Computed values

crystal  symmetry  functional  result  measured
CaSiF6 (calcium fluorosilicate)  R-3  r2SCAN  electronic dielectric constant 1.96  -
Ag3PS4 (silver thiophosphate)  I-42m  r2SCAN  electronic dielectric constant 6.60; frequency of the lowest-lying optic mode at the zone centre -13 cm⁻¹; frequency of the highest optical mode at the Γ point (LO–TO splitting included) 519 cm⁻¹  -
Na3Cu3O2Te  R-3m  r2SCAN  electronic dielectric constant 7.57; min. optical phonon freq. -53 cm⁻¹; frequency of the highest optical mode at the Γ point (LO–TO splitting included) 495 cm⁻¹  -
NdAgTi2O6  Cmcm  r2SCAN  electronic dielectric constant 6.63; min. optical phonon freq. -130 cm⁻¹; frequency of the highest optical mode at the Γ point (LO–TO splitting included) 804 cm⁻¹; highest principal index of refraction 2.60; largest principal Born effective charge of Ti 7.82 e  -
SbAsTe2I2  P3m1  r2SCAN  electronic dielectric constant 14.57  -
NdTaO4 (neodymium tantalate)  P2_1  PBEsol  electronic dielectric constant 5.11; frequency of the lowest-lying optic mode at the zone centre 61 cm⁻¹; frequency of the highest optical mode at the Γ point (LO–TO splitting included) 874 cm⁻¹; mean wavenumber of the polar vibrational modes 151 cm⁻¹  NdTaO4 (M-type fergusonite, I2/a, C2/c): electronic permittivity 4.57 (ceramic, 300 K, infrared reflectivity fit)
P2O5 (diphosphorus pentoxide)  Fdd2  r2SCAN  electronic dielectric constant 2.43; frequency of the lowest-lying optic mode at the zone centre 85 cm⁻¹; frequency of the highest optical mode at the Γ point (LO–TO splitting included) 1410 cm⁻¹; mean wavenumber of the polar vibrational modes 445 cm⁻¹  -
PbBi2Po2Te2  R-3m  r2SCAN  electronic dielectric constant 33.05  -
rock-salt BaO  Fm-3m  r2SCAN  electronic dielectric constant 3.88; frequency of the lowest-lying optic mode at the zone centre 103 cm⁻¹; frequency of the highest optical mode at the Γ point (LO–TO splitting included) 404 cm⁻¹; mean wavenumber of the polar vibrational modes 103 cm⁻¹  electronic permittivity 4 (298 K)
RbCuTiTe3  C222_1  r2SCAN  electronic dielectric constant 6.68; frequency of the lowest-lying optic mode at the zone centre 16 cm⁻¹; frequency of the highest optical mode at the Γ point (LO–TO splitting included) 331 cm⁻¹  -
NiAsP  Cc  r2SCAN  electronic dielectric constant 21.95; frequency of the lowest-lying optic mode at the zone centre 101 cm⁻¹; frequency of the highest optical mode at the Γ point (LO–TO splitting included) 428 cm⁻¹  -
NaSi2BO6  P1  r2SCAN  electronic dielectric constant 2.31; min. optical phonon freq. 59 cm⁻¹; frequency of the highest optical mode at the Γ point (LO–TO splitting included) 1228 cm⁻¹; width of the negative-permittivity region between 770 and 1250 cm⁻¹ 68 cm⁻¹  -
CsInF4  P4/mbm  r2SCAN  electronic dielectric constant 2.24; frequency of the lowest-lying optic mode at the zone centre -37 cm⁻¹; frequency of the highest optical mode at the Γ point (LO–TO splitting included) 567 cm⁻¹  -
CuAu-type copper indium sulfide  -  r2SCAN  electronic dielectric constant 9.06; frequency of the lowest-lying optic mode at the zone centre 67 cm⁻¹; frequency of the highest optical mode at the Γ point (LO–TO splitting included) 329 cm⁻¹; reciprocal effective permittivity for polarons (1/ε∞ − 1/ε0) 0.0280  CuInS2 (chalcopyrite, I-42d): electronic permittivity 6.3 (from refractive index squared)
cubic cesium antimonide  Fm-3m  HSE06  electronic dielectric constant 6.41; frequency of the lowest-lying optic mode at the zone centre 37 cm⁻¹; frequency of the highest optical mode at the Γ point (LO–TO splitting included) 86 cm⁻¹  -
CaCd2Sb2  P-3m1  r2SCAN  electronic dielectric constant 13.34  -